ZrICl in P2/m was studied in r2SCAN+rVV10, where its magnetic moment per atom equals 0.0 μB per atom.

Experimentally, In2Se3 (R-3m) has a volume of 27.85 Å³/atom (diffraction). Within r2SCAN, indium(III) selenide in C2/m is found to have an atomic volume of 29 Å³ per atom.

Within r2SCAN, gamma-brass Au5Cd8 is found to have a heat of formation of -0.2 eV per atom.

Within HSE06, Zn4Si2O7(OH)2·H2O in Imm2 is found to have a computed min. direct gap of 5.46 eV.

half-Heusler MgNiSb in F-43m was studied in PBEsol, where its resistivity ρ at 300 K equals 8 μΩ cm.

LiCr2WO6 (lithium chromium tungsten oxide) in R3 was studied in r2SCAN (remark: the magnetic order is undecided), where its magnetic moment per atom equals 0.0 μB per atom.

Within r2SCAN+D4, Li4Cu2S3 (lithium copper sulfide) in Fmmm is found to have a magnetic moment per atom of 0.0 μB per atom.

CaHo3Ni4B16 (calcium holmium nickel boride) in P4/nmm was studied in r2SCAN (remark: 4f moments left out), where its magnetic moment per atom equals 0.0 μB per atom.